Simulation summary

Crystal, Symmetry, System, Theory, Result, measured
Sc3Hf2ZrNi6, C2/m, -, GGA-PBEsol, N(E) within ~0.4 eV of E_F 0.862 states/eV per atom; shear modulus (VRH average) 46.35 GPa; Hill Young's modulus E_H 125.2 GPa; maximum phonon frequency at Γ (simulation cell) 239.6 cm⁻¹; polycrystalline Poisson's ratio ν (Hill average) 0.351; aggregate compressional wave velocity V_P 4.910 km s⁻¹, -
Hf5ZrAuSn, Pmm2, -, DFT-LDA, N(E) within ~0.4 eV of E_F 0.849 states/eV per atom, -
CuO, P42/mmc, -, r2SCAN+D4, N(E) within ~0.4 eV of E_F 0.567 states/eV per atom, -
Rh2CuAl3, P4/mmm, -, GGA-PBEsol, N(E) within ~0.4 eV of E_F 0.260 states/eV per atom, -
NiSbAs, P21/c, -, DFT-LDA, N(E) within ~0.4 eV of E_F 0.409 states/eV per atom, -
YAlGe, P21/m, -, GGA-PBEsol, N(E) within ~0.4 eV of E_F 0.305 states/eV per atom; maximum phonon frequency at Γ (simulation cell) 311.2 cm⁻¹, -
Pt4Se3S5, P3m1, -, rVV10, N(E) within ~0.4 eV of E_F 0.191 states/eV per atom; shear modulus (VRH average) 34.04 GPa; Hill Young's modulus E_H 84.16 GPa; elastic stiffness coefficient c11 178.8 GPa; elastic stiffness coefficient c12 55.52 GPa; elastic stiffness coefficient c13 32.44 GPa, -
Pt2Pd2Zn, C2/m, -, GGA-PBEsol, N(E) within ~0.4 eV of E_F 0.981 states/eV per atom, -
Co2PdNi3As3, Amm2, -, SCAN, N(E) within ~0.4 eV of E_F 0.407 states/eV per atom, -
ordered Ag2Si0.5Ge0.5Se3, Cm, with the lattice vectors of Ag4SiGeS6, GGA-PBEsol, N(E) within ~0.4 eV of E_F 0.118 states/eV per atom, -
Ta2ZrC3, P4/nmm, -, GGA-PBEsol, N(E) within ~0.4 eV of E_F 0.284 states/eV per atom, -
TiVB4, P6/mmm, "(2,2) superlattice", OFR2, N(E) within ~0.4 eV of E_F 0.285 states/eV per atom, -
B19 TiNi, Pmma, -, TM, N(E) within ~0.4 eV of E_F 1.082 states/eV per atom, -
Nb4TaW, P2/m, -, r2SCAN meta-GGA, N(E) within ~0.4 eV of E_F 1.149 states/eV per atom; maximum phonon frequency at Γ (simulation cell) 217.1 cm⁻¹; ΔH_mix relative to Nb2W (I4/mmm) and Nb2Ta (I4/mmm) 8.424 meV per atom, -
FeAl, Pm-3m, -, DFT-LDA, N(E) within ~0.4 eV of E_F 1.243 states/eV per atom; spin polarization P close to the Fermi level -48.21 %; maximum local spin moment 0.662 μ_B, ordered moment = 0 μB (for Fe)
Al2Pt, I4/mcm, with the lattice vectors of Al2Cu, SCAN+rVV10, N(E) within ~0.4 eV of E_F 0.301 states/eV per atom, -